At the BLYP level, TiAu5 (space group Cmmm) (at 15 GPa) shows a total magnetic moment per atom of 0.13 μB per atom.
At the DFT (r2SCAN) level, CuSeO3 (space group #11) (on the lattice of AgSeO3) shows a total magnetic moment per atom of 0.20 μB per atom. In the lab, unstrained CuSeO3 (Pnma) shows a saturation moment per atom of 0.14 μB (powder, magnetometry).
According to DFT (LDA), SnCrO2 (space group #194) (+1.5% biaxial strain in the (11-20) plane) has a total magnetic moment per atom of 0.73 μB per atom.
At the PBEsol+SOC level, NiIrMnV (space group #47) (+2% uniaxial strain along [100], other dimensions held) (remark: doubtful) shows a total magnetic moment per atom of 0.49 μB per atom.
At the DFT (r2SCAN) level, Al3CuTi2 (space group #166) (+2.25% biaxial strain in the (11-20) plane) shows a total magnetic moment per atom of 0.31 μB per atom.
At the HISS level, NiLaO4 (space group #2) shows a total magnetic moment per atom of 0.17 μB per atom.
At the hybrid DFT (HSE06) level, PtPd2V (space group #123) (-0.8% biaxial strain in the (100) plane) shows a total magnetic moment per atom of 0.36 μB per atom.
At the DFT-PBEsol level, AgCo2Hf (space group #123) (on the lattice of HfCo2Cu) shows a total magnetic moment per atom of 0.18 μB per atom.
At the vdW-DF2 level, Cr2MnSe4 (space group #2) shows a total magnetic moment per atom of 0.00 μB per atom.
According to PBEsol+SOC, Fe2Co3Ge (space group P-3m1) (-2% uniaxial strain along [0001]) has a total magnetic moment per atom of 1.66 μB per atom.
At the DFT (r2SCAN) level, Fe3Mn2 (space group #69) shows a total magnetic moment per atom of 1.89 μB per atom.
According to EV93, RhPrSi (space group #129) has a total magnetic moment per atom of 0.86 μB per atom.
At the hybrid DFT (HSE06) level, Al2Co3La (space group #191) shows a total magnetic moment per atom of 0.76 μB per atom.
At the DFT (r2SCAN) level, GdTeF (space group #129) shows a total magnetic moment per atom of 2.33 μB per atom.
At the N12 level, NiCuO2 (space group #12) (+1% biaxial strain in the (001) plane) shows a total magnetic moment per atom of 0.25 μB per atom.
According to DFT (LDA), VCdAg2Te4 (space group #121) has a total magnetic moment per atom of 0.13 μB per atom.
According to DFT-PBEsol, Li2MnSnSe4 (space group I-4) (-3% biaxial strain in the (001) plane) has a total magnetic moment per atom of 0.00 μB per atom.
According to HISS, AlRhNi2 (space group #123) (on the lattice of Pt2RhAl) has a total magnetic moment per atom of 0.52 μB per atom.
According to hybrid DFT (HSE06), ZrNiF6 (space group #225) (+1.5% biaxial strain in the (001) plane) has a total magnetic moment per atom of 0.25 μB per atom.
According to DFT-PBEsol, Fe9Zn2Cd (space group Cmmm) (remark: doubtful) has a total magnetic moment per atom of 0.79 μB per atom.
According to mBJ, LiFeZrSnO6 (space group R3) (remark: not the ground state) has a total magnetic moment per atom of 0.50 μB per atom.
At the HISS level, Mn2SrP2 (space group #164) (remark: doubtful: it relaxed to a cell whose proportions differ from the given one's by over 8%) shows a total magnetic moment per atom of 2.00 μB per atom.
According to hybrid DFT (HSE06), InRh2Ru (space group #225) has a total magnetic moment per atom of 1.23 μB per atom.
At the TM level, Au9VNb2 (space group #164) (remark: doubtful: a missing or small moment may come from starting with too little spin, or none) shows a total magnetic moment per atom of 0.26 μB per atom.